Simulation summary

β-iron monoboride | DFT-PBE | total magnetic moment per atom: 0.57 Bohr magnetons per atom [experiment: saturation moment per atom 0.549 μB (powder, magnetometry)]
Cr3Fe4 in C2/m, (100) slab, 8.3 Å thick film | DFT-PBEsol (remark: doubtful) | mean density of states in a window of roughly ±0.2 eV centred on E_F: 1.255 states/eV per atom | spin polarisation near the Fermi level: 16.04 % | maximum site-projected spin moment: 2.761 μB
hcp Ag in P63/mmc, (0001) surface, 9.6 Å film | PET-MAD-S 1.6 (machine-learned potential) | E_surf: 0.90 J m-2 [experiment: Ag (Fm-3m): mean surface energy 1.1 J/m² (solid-vapour, at the melting point)]
InAlAsSb in P3m1, (11-20) slab, 8.6 Å thick film | PET-OMAD-S (machine-learned potential) | E_surf: 0.50 J m-2